Highest zone-center phonon (calculated without LO-TO splitting): calculated and measured

### layered double perovskite Cs4Bi2CdCl12
| source | value | notes |
|---|---|---|
| PET-OMAD-S (machine-learned potential) | 285.4 cm⁻¹ | calculated |
| r²SCAN+rVV10 | 297 cm⁻¹ | calculated |
| lab | 291 cm⁻¹ | powder, Raman |

### TlGe3TaO9 (P-6c2)
| source | value | notes |
|---|---|---|
| r2SCAN meta-GGA | 988 cm⁻¹ | calculated |
| lab | 985 cm⁻¹ | powder, Raman |

### wurtzite BeO
| source | value | notes |
|---|---|---|
| DFT (PBE) | 860 cm⁻¹ | calculated |
| DFT-LDA | 894.8 cm⁻¹ | calculated |
| r2SCAN meta-GGA | 897 cm⁻¹ | calculated |
| PBE0 | 898 cm⁻¹ | calculated |
| HSE06 hybrid DFT | 898 cm⁻¹ | calculated |
| lab | 1097 cm⁻¹ | bromellite, Raman |

### EuFe2As2 (I4/mmm)
| source | value | notes |
|---|---|---|
| r2SCAN meta-GGA | 275 cm⁻¹ | calculated |
| lab | 263.4 cm⁻¹ | infrared reflectivity |

### tetragonal spinel LiZnNbO4
| source | value | notes |
|---|---|---|
| r2SCAN meta-GGA | 810 cm⁻¹ | calculated |
| r²SCANh | 828 cm⁻¹ | calculated |
| lab | 816.1 cm⁻¹ | powder, Raman at room temperature |

### Si-I
| source | value | notes |
|---|---|---|
| HSE06 hybrid DFT | 528 cm⁻¹ | calculated |
| PBE0 | 531 cm⁻¹ | calculated |
| r2SCAN meta-GGA | 518.1 cm⁻¹ | calculated |
| DFT (PBEsol) | 508.6 cm⁻¹ | calculated |
| DFT (PBE) | 502.4 cm⁻¹ | calculated |
| lab | 520 cm⁻¹ | Raman scattering |
| lab | 523 cm⁻¹ | 298 K, Raman scattering |
| lab | 520.2 cm⁻¹ | diamond, single crystal, 298 K, Raman scattering |
| lab | 521 cm⁻¹ | diamond, Raman scattering |

### MoF5 (C2/m)
| source | value | notes |
|---|---|---|
| r²SCAN+U+rVV10 | 757 cm⁻¹ | calculated |
| lab | 762 cm⁻¹ | powder, 298 K, infrared spectroscopy |

### FeVMoO7 (P-1)
| source | value | notes |
|---|---|---|
| r²SCAN+U+rVV10 | 998 cm⁻¹ | calculated |
| r²SCAN+U | 1003 cm⁻¹ | calculated |
| lab | 979 cm⁻¹ | powder, FT-Raman spectroscopy |

### orthorhombic YTiO3
| source | value | notes |
|---|---|---|
| HSE06+D3 | 698 cm⁻¹ | calculated |
| DFT (PBEsol) | 542 cm⁻¹ | calculated |
| r2SCAN meta-GGA | 607 cm⁻¹ | calculated |
| DFT (PBE) | 507 cm⁻¹ | calculated |
| PBE0 | 679 cm⁻¹ | calculated |
| lab | 650 cm⁻¹ | single crystal, 80 K, polarized Raman scattering |

### rock-salt PbTe (Fm-3m)
| source | value | notes |
|---|---|---|
| DFT (PBEsol) | 44.77 cm⁻¹ | calculated |
| MS2 | 42.5 cm⁻¹ | calculated |
| r2SCAN meta-GGA | 19.56 cm⁻¹ | calculated |
| DFT (PBE) | 26.69 cm⁻¹ | calculated |
| HSE06 hybrid DFT | 20.95 cm⁻¹ | calculated |
| lab | 18 cm⁻¹ | rock salt, 5 K, optical spectroscopy |
| lab | 31.46 cm⁻¹ | rocksalt, 296 K, inelastic neutron scattering |

### BaTi4O9 (Pmmn)
| source | value | notes |
|---|---|---|
| r2SCAN meta-GGA | 882 cm⁻¹ | calculated |
| r²SCANh | 900 cm⁻¹ | calculated |
| lab | 847 cm⁻¹ | polycrystal, 295 K, Raman |

### orthorhombic InVO4
| source | value | notes |
|---|---|---|
| r²SCANh | 965 cm⁻¹ | calculated |
| HSE06 hybrid DFT | 978 cm⁻¹ | calculated |
| PET-OMat-S (machine-learned potential) | 896.8 cm⁻¹ | calculated |
| r2SCAN meta-GGA | 943 cm⁻¹ | calculated |
| DFT (PBEsol) | 931.1 cm⁻¹ | calculated |
| lab | 918 cm⁻¹ | Raman |

### rock-salt SrO (Fm-3m)
| source | value | notes |
|---|---|---|
| DFT-LDA | 218.2 cm⁻¹ | calculated |
| DFT (PBE) | 191 cm⁻¹ | calculated |
| DFT (PBEsol) | 206 cm⁻¹ | calculated |
| PBEsol+D3(BJ) | 225.6 cm⁻¹ | calculated |
| WC | 220.6 cm⁻¹ | calculated |
| lab | 227 cm⁻¹ | infrared dielectric response |
| lab | 224.2 cm⁻¹ | TO mode |
| lab | 224 cm⁻¹ | - |

### Cs2NaYCl6 (Fm-3m)
| source | value | notes |
|---|---|---|
| DFT (PBEsol) | 285.1 cm⁻¹ | calculated |
| DFT (PBE) | 270.6 cm⁻¹ | calculated |
| r²SCAN+rVV10 | 295 cm⁻¹ | calculated |
| lab | 285 cm⁻¹ | Raman spectroscopy |

### zircon-type YPO4
| source | value | notes |
|---|---|---|
| DFT (PBE) | 1010 cm⁻¹ | calculated |
| r2SCAN meta-GGA | 1057 cm⁻¹ | calculated |
| DFT (PBEsol) | 1031 cm⁻¹ | calculated |
| HSE06 hybrid DFT | 1074 cm⁻¹ | calculated |
| PBE0 | 1074 cm⁻¹ | calculated |
| lab | 1056 cm⁻¹ | 295 K, micro-Raman |
| lab | 1058 cm⁻¹ | Raman |

### β-CuCNS (R3m)
| source | value | notes |
|---|---|---|
| r2SCAN meta-GGA | 2230 cm⁻¹ | calculated |
| DFT (PBEsol) | 2191 cm⁻¹ | calculated |
| lab | 2173 cm⁻¹ | 3-layer polytype, powder, Raman |